First-principles data

compound  symmetry  case  method  remark  result  observed
B20 CoSi  P2_13  -  DFT (LDA)  -  volume 10 Å^3/atom  -
TlLiNiF4  I4mm  -  DFT-PBEsol  -  magnetization M 0.3 μB per atom  -
ordered Ga0.5AlIn0.5O3  R3  +2.25% shear strain between [1-100] and [0001]  DFT-PBEsol  -  calculated band gap Eg 3.1 eV  -
SrAl4O7  C2/c  -3.6% uniaxial strain along [100], other dimensions held  DFT-PBEsol  -  strain energy 10.06 meV/atom; uniaxial stress σ (positive in tension) -6.574 GPa  -
GeSb2Se2Te2  -  2D slab  hybrid DFT (HSE06)  doubtful: the step to a band edge, which was taken from another method's bands, may not hold here  E_vac − E_VBM 5.0 eV  -
ordered Cd0.5Zn0.5SnO3  R3  -  MACE-MPA-0 (machine-learned potential)  -  second-order elastic constant C44 17.73 GPa  -
ordered Cd0.75Hg0.25Te  Pm  +1.5% uniaxial strain along [010]  optB88-vdW  -  volume 37 Å^3/atom  -
ScIn3Al2N6  Cm  +2.4% shear strain between [100] and [010]  PET-OMAD-S (machine-learned potential)  -  strain energy 1.365 meV/atom; shear stress 1.357 GPa  -
orthorhombic SrH2  -  -3.6% biaxial strain in the (001) plane, other dimensions held  WC  -  electron effective mass 0.54 mₑ  -
MgCo6Sn6  P6/mmm  -  MACE-MPA-0 (machine-learned potential)  -  volume 16 Å^3/atom  -
NbSnS4  P-3m1  -  r2SCAN+D3(BJ)  -  lattice parameter a 3.523 Å; c-axis lattice parameter 11.75 Å; crystal density 4.467 g/cm³; avg. NN distance rNN 2.517 Å  -
ordered Sn0.75Ge0.25O2  Cmmm  -  BLYP+D3  doubtful: it includes the strain energy of another functional's geometry  ΔE relative to the Immm configuration -3.591 meV/atom  -
ordered In0.2Al0.8P0.4As0.6  R3m  +1% uniaxial strain along [0001]  GFN1-xTB (tight binding)  -  volume 22 Å^3/atom  -
ordered W0.25Mo0.75S0.25Se1.75  -  2D slab  LAK  doubtful  E_vac − E_VBM 5.6 eV  -
ordered HfSn0.5Si0.5O4  I-4m2  +3% biaxial strain in the (001) plane  DFT-PBEsol  -  hole effective mass (harmonic mean over directions) 3.070 mₑ  -
TiN  -  +1% uniaxial strain along [110]  PET-OMAD-S (machine-learned potential)  -  volume 9 Å^3/atom  unstrained TiN (Fm-3m): volume 9.51 Å³/atom (diffraction)
ordered W0.25Mo0.75S1.75Se0.25  P3m1  -3% uniaxial strain along [1-100]  PBE+D3(BJ)  -  volume 17 Å^3/atom  -
MgGaAlSe4  I-4  -  SevenNet-0 (machine-learned potential)  without LO-TO splitting  highest optical phonon frequency at Γ 330 cm^-1  -
Si2CGe  Pmn2_1  +1.5% biaxial strain in the (001) plane, other dimensions held  DFT-PBEsol  -  avg. NN distance rNN 2.044 Å; smallest first-neighbour distance of carbon 1.938 Å; longest C bond length in the first coordination shell 1.999 Å  -
Sn3Si3C4Ge2  P3m1  -  rev-vdW-DF2  -  lattice parameter a 3.179 Å; c-axis lattice parameter 22.69 Å; crystal density 5.298 g/cm³; avg. NN distance rNN 2.100 Å  -
AlTiGeN  P-6m2  at 3 GPa  DFT (LDA)  doubtful  density of states N(E) averaged over approximately EF ± 0.2 eV 0.293 states/eV per atom  -
TiHf2NbSi4  Pmmm  -  LAK  -  density of states N(E) averaged over approximately EF ± 0.2 eV 0.470 states/eV per atom  -
Ta4CN3  P-3m1  -  MACE-MPA-0 (machine-learned potential)  -  second-order elastic constant C44 109.5 GPa  -
α-HFeO2  -  +1% uniaxial strain along [100]  DFT-PBE  -  magnetization M 0.0 μB per atom  -
2H-Si0.5Ge0.5  -  -  DFT (LDA)  -  GH 56.05 GPa; Hill-averaged Young's modulus 138.1 GPa; ΔE relative to P3m1 3.73 meV/atom; Hill-averaged Poisson ratio 0.232; Vickers hardness HV from an empirical formula 8.464 GPa  -
NiCu3  R-3m  -  RPBE  doubtful: it includes the strain energy of another functional's geometry  enthalpy of formation 0.0 eV atom⁻¹  -
orthorhombic TiNiSi  Pnma  +2% biaxial strain in the (001) plane, other dimensions held  DFT-PBE  -  density of states N(E) averaged over approximately EF ± 0.4 eV 0.607 states/eV per atom; strain energy 11.74 meV/atom; average in-plane stress (tensile positive) 7.120 GPa  -
TiSiC2  P6_3mc  -  DFT-PBE  without LO-TO splitting  highest optical phonon frequency at Γ 782 cm^-1  -
SnO2  C2/c  -  DFT-PBEsol  -  enthalpy of formation -1.4 eV atom⁻¹  SnO2 (tetragonal, P42/mnm): formation enthalpy -577.6 kJ/mol (298.15 K)
ordered Sn0.5Ge0.5S0.25Se0.75  Pm  +2.25% shear strain between [001] and [100]  DFT (LDA)  -  calculated Eg (direct) 0.963 eV  -
Sn3Ge13  P3m1  -  r2SCAN+SOC  doubtful: it includes the strain energy of another functional's geometry  enthalpy of formation 0.1 eV atom⁻¹  -
TaMoN2  P-3m1  -  LAK  -  enthalpy of formation -0.7 eV atom⁻¹  -